First-principles data

orthorhombic O5SnZn4 (Immm, no. 71) by GGA-PBEsol → atomic volume 11.0 Å^3/atom
monoclinic Cl2O2Pb2Zn (C2/m, no. 12), (001) in-plane biaxial strain of -1.5% by rev-vdW-DF2 → atomic volume 19.9 Å^3/atom
trigonal GaIn4N6Y (P3, no. 143) by LAK → atomic volume 15.7 Å^3/atom
BaVAs2O8 (C2/m), +0.5% biaxial strain in the (001) plane by r²SCAN → atomic volume 14.5 Å^3/atom; vs experimental value: unstrained BaVAs2O8 (P21/c): volume = 13.99 Å³/atom (diffraction)
monoclinic C6H8N2O4S (P2_1/m, no. 11) by r²SCAN+D3(BJ) → atomic volume 10.0 Å^3/atom
Fe2PtNi9 (Cmmm), -1.5% uniaxial strain along [001] by GGA-PBEsol → atomic volume 10.9 Å^3/atom
monoclinic Se2SnTe2Zr (Cm, no. 8), (100) in-plane biaxial strain of -1.2% by r²SCAN+D3(BJ) → atomic volume 29.1 Å^3/atom
cubic NbPbS3 (Pm-3m, no. 221) by PET-MAD-S 1.6 (machine-learned potential) → atomic volume 22.8 Å^3/atom